Computed values

DFT (r2SCAN) run on AgFeO3 in R-3c, No. 167 finished: ΔHf = -0.73 eV/atom
r2SCAN+rVV10 run on K2MgI4 in P2_1, No. 4 finished: mass density = 3.43 g/cm3, cohesive energy of the solid = 2.81 eV/atom
DFT (r2SCAN) run on La2MgReO6 in P2_1/c, No. 14 finished: max. atomic moment = 1.39 μB, net magnetization = 0.00 T, energetic preference for ferromagnetism over the lowest-lying alternative ordering = -15 meV per magnetic atom
r2SCAN+U+rVV10 run on SrCrTeO6 in C2/c finished: max. atomic moment = 1.68 μB, net magnetization = 0.00 T, energetic preference for ferromagnetism over the lowest-lying alternative ordering = -2 meV per magnetic atom
r2SCAN+D4 run on OH2I3Cl in P2_1, No. 4 finished: ΔHf = -0.48 eV/atom
DFT (r2SCAN) run on TlCr3S5 in C2/m, No. 12 finished: ΔHf = -0.99 eV/atom
PBEsol+DMFT at 600 K with a fixed double counting run on Ti4MnSi3 in I4/mcm, No. 140, double counting: fixed, kelvin: 600 finished: magnetic-ion contribution to the states at the poorer edge of the DMFT gap (0 if there is no gap or a wide band sets it) = 0.0 %
DFT (r2SCAN) run on TmPd6CuSb in F-43m finished: ΔHf = -0.31 eV/atom
r2SCAN+rVV10 run on CsLi2Cl3 in Cmc2_1, No. 36 finished: ΔHf = -2.20 eV/atom
DFT (r2SCAN) run on GdPaIr4 in F-43m, No. 216 finished: mass density = 17.84 g/cm3, decomposition energy ΔEd (compound minus competing phases) = 69 meV atom⁻¹, cohesive energy of the solid = 7.29 eV/atom, D(EF) = 1.14 per eV per atom
DFT (r2SCAN) run on Ba2FeN3 in Cmce finished: ΔHf = -0.63 eV/atom
DFT (r2SCAN) run on YPaO4 in P4/mmm, No. 123 finished: electronic dielectric permittivity εel (r2SCAN meta-GGA) = 4.99
DFT (r2SCAN) run on FeCo2Ir5 in C2/m, No. 12 finished: decomposition energy ΔEd (compound minus competing phases) = 43 meV atom⁻¹, D(EF) = 0.89 per eV per atom
PBE0 run on LuScF6 in Fm-3m, No. 225 finished: computed E_gap = 10.23 eV
DFT (r2SCAN) run on Ra4Bi3O10 in I4/mmm, No. 139 finished: mass density = 9.16 g/cm3, decomposition energy ΔEd (compound minus competing phases) = 2 meV atom⁻¹, cohesive energy of the solid = 4.44 eV/atom, D(EF) = 0.15 per eV per atom
DFT (r2SCAN) run on CoTeO2F2 in I4_1md, No. 109 finished: magnetic moment = 0.00 Bohr magnetons per atom
r2SCAN+rVV10 run on Ti2TaTc2 in I4mm finished: ΔHf = -0.47 eV/atom
DFT (PBE) run on La2GaGe2 in Cmcm, No. 63 finished: magnetic moment = 0.00 Bohr magnetons per atom
DD-r2SCANH with spin-orbit coupling run on MgSn(BO3)2 in R-3c, No. 167 finished: minimum direct energy gap less the fundamental gap with the dielectric-dependent hybrid DD-r²SCANH = 0.05 eV
G₀W₀@r2SCAN run on Ca2PN3 in Cmce, No. 64 finished: offset of the lowest direct bandgap above the fundamental bandgap in one-shot GW before excitonic corrections = 0.04 eV
DFT (PBE) run on LiVWO6 in Ama2, No. 40 finished: magnetic moment = 0.00 Bohr magnetons per atom
DD-r2SCANH with spin-orbit coupling run on Pb2Mg(BO3)2 in R-3m, No. 166 finished: minimum direct energy gap less the fundamental gap with the dielectric-dependent hybrid DD-r²SCANH = 0.35 eV
r2SCAN+rVV10 run on AgGaSnSe4 in I-4, No. 82 finished: volume = 26.7 Å^3/atom
a learned potential, quasi-harmonic to first order, on a structure that the potential relaxed and DFT didn't run on Sc4Hf3Os5 in P4/mmm, No. 123 finished: thermal expansion coefficient along the c axis at room temperature from a machine-learned potential = 6.4 ×10⁻⁶ K⁻¹
DFT (PBEsol) run on PaOs4B4 in P4_2/n, No. 86 finished: ΔHf = -0.36 eV/atom
r2SCAN+rVV10 run on Pt3BrCl5 in C2/m finished: ΔHf = -0.53 eV/atom
r2SCAN+U+rVV10 run on Ruddlesden–Popper Sr3Co2O5Cl2 finished: ΔHf = -2.27 eV/atom
DFT (r2SCAN) run on Mn2C in Pbcn, No. 60 finished: mass density = 6.43 g/cm3, decomposition energy ΔEd (compound minus competing phases) = 25 meV atom⁻¹, cohesive energy of the solid = 4.74 eV/atom, D(EF) = 0.52 per eV per atom
DFT (r2SCAN) run on KPrS2 in R-3m finished: volume = 28.4 Å^3/atom; vs lab value: volume 27.77 Å³/atom (302 K, diffraction)
DFT (PBE) run on UAsTe in P4/nmm, No. 129 finished: mass density = 9.60 g/cm3, decomposition energy ΔEd (compound minus competing phases) = 32 meV atom⁻¹, cohesive energy of the solid = 4.54 eV/atom, D(EF) = 2.07 per eV per atom; vs lab value: UAsTe (UGeTe type, I4/mmm): density 9.836 g/cm³ (X-ray diffraction)
r2SCAN+rVV10 run on Cs4K2Ni2O7 in P-1, No. 2 finished: mass density = 4.52 g/cm3, decomposition energy ΔEd (compound minus competing phases) = 44 meV atom⁻¹, cohesive energy of the solid = 3.62 eV/atom
DFT (r2SCAN) run on KPtPb in P2_13, No. 198 finished: ΔHf = -0.27 eV/atom